Simulation summary

## As3KO6 [P21, No. 4]
HSEsol results
calculated direct band gap: 5.02 eV
calculated energy gap including spin-orbit interaction: 4.76 eV
density: 3.14 g/cm3
formation energy ΔE_cp relative to the most competing phases: 27 meV/atom

## Zn2GaO2N [Cmc21]
a calculation of effective masses (r²SCAN on HSE06's structure, without spin-orbit coupling) results
DOS effective mass of electrons m_de: 0.19 m_e
density of states effective mass of holes m_dh: 2.70 m_e
average hole effective mass: 1.91 m_e
minimum interband spacing to the next-higher band over near-edge electron states: 3.79 eV
minimum directional electron effective mass: 0.19 m_e
m*_e along the heaviest axis: 0.20 m_e

## ZnAlON [P42/m]
r²SCAN results
formation energy from the elements: -1.65 eV/atom

## Cd2O7Rh2 [Fd-3m, No. 227]
r²SCAN results
shear elastic modulus: 83 GPa
E: 215 GPa

## perovskite O3TiY
HSE06 results
calculated band gap E_g: 2.09 eV
expt.: band gap 1.0 eV (Mott gap, approximate)

## CaIr [Pm-3m, No. 221]
r²SCAN results
calculated band gap E_g: 0.00 eV

## LaPd17Sr6 [R3m, No. 160]
r²SCAN results
formation energy from the elements: -0.64 eV/atom

## Ge5Ru3Y2 [P4/mnc, No. 128]
r²SCAN results
volume: 17.3 Å³ per atom

## Cu2SiSe3 [Cc]
HSEsol results
volume: 20.3 Å³ per atom

## Os3As2S4 [P21/c]
HSE06 results
calculated direct band gap: 1.36 eV
calculated energy gap including spin-orbit interaction: 1.15 eV

## MnB4 [Pnnm]
r²SCAN results
maximum magnetic moment on an individual atom: 0.73 Bohr magnetons
J_s: 0.00 T
absolute spin polarisation at the Fermi level: 0.00 %
ferromagnetic stabilization energy relative to the lowest competing magnetic order: -15 meV per magnetic atom

## Cl2Si [Cmcm, No. 63]
r²SCAN+rVV10 results
formation energy from the elements: -1.17 eV/atom

## VWCoNiB2 [Pmn21]
r²SCAN results
net magnetization: 0.00 μ_B/atom

## Ge2Li5 [R-3m, No. 166]
r²SCAN+rVV10 results
density: 2.92 g/cm3
energy of cohesion: 2.71 eV/atom
total density of states (TDOS) at E_F: 0.14 per eV per atom

## As2S2Sr3Zn2 [C2/c, No. 15]
HSE06 results
calculated band gap E_g: 2.39 eV

## W4SiB4 [Immm]
r²SCAN results
calculated band gap E_g: 0.00 eV

## F4V [C2/c, No. 15]
r²SCAN+U+rVV10 results
formation energy from the elements: -2.96 eV/atom
expt.: F4V (hexagonal): formation enthalpy -1403.3 kJ/mol (298 K)

## Zr2TaSi [P42/n], (001) surface
r²SCAN results
surface energy per unit area: 1.95 J/m²

## CuAl3O6 [Cm], neutral O vacancy, O-rich
r²SCAN results
energy of formation: 1.65 eV

## AlInMgTe4 [I-4, No. 82]
r²SCAN+rVV10 results
net magnetization: 0.00 μ_B/atom

## BiLaO4 [P21, No. 4]
r²SCAN results
volume: 15.1 Å³ per atom

## Nb4Al4Si4C11 [P3m1], dilute Cu solute
r²SCAN results
solution enthalpy ΔH_sol of copper: 2.11 eV
E_sol(Cu) at the solubility limit: 2.27 eV
Cu solute misfit volume ΔV: -0.9 Å3
enthalpy of solution at saturation relative to that from the pure element: 0.16 eV

## As3Sb3Se16W8 [P3, No. 143]
r²SCAN+D4 results
volume: 23.6 Å³ per atom

## Ag12TcAs3Se16 [Cm], (10-1) surface
r²SCAN+rVV10 results
remark: perhaps lowered by a distortion
surface energy per unit area: 0.36 J/m²

## η2-CuAl [C2/m], (20-1) surface
r²SCAN results
electron work function: 4.25 eV

## Al3B12HV3 [P-62m, No. 189], nonmagnetic calculation
r²SCAN results
density: 4.04 g/cm3
total density of states (TDOS) at E_F: 0.247 per eV per atom

## Ni2RuV5 [P-4m2, No. 115]
r²SCAN results
shear elastic modulus: 110 GPa
E: 284 GPa

## Bi2CuHf2 [I4/mmm, No. 139]
r²SCAN+rVV10 results
bulk modulus: 51 GPa

## K2LiYH6 [Fm-3m]
an estimate of Ce³⁺'s light (r²SCAN+U ΔSCF and a learned potential's force constants, scaled to measurement) results
estimated photon energy of 5d → 4f emission from trivalent cerium: 1.82 eV

## ordered AlSb0.75As0.25 [Pmn21, No. 31]
HSE06 with spin-orbit coupling results
minimum direct gap minus fundamental gap from HSE06 with spin-orbit coupling: 0.00 eV
HSE06 energy gap without minus with spin-orbit interaction: 0.19 eV

## Be3N4W(120) [Pmn21, No. 31]
r²SCAN results
surface energy per unit area: 1.09 J/m²

## ZnBe3Te4 [P63mc], interstitial H
r²SCAN+rVV10, against HSE06's band edges results
donor transition level below the conduction band minimum: 1.86 eV
E_A − E_V: 0.63 eV
depth ΔE of the deepest defect level from the closer of E_c and E_v: 0.63 eV
formation energy of H_i⁺ at the VBM: 1.59 eV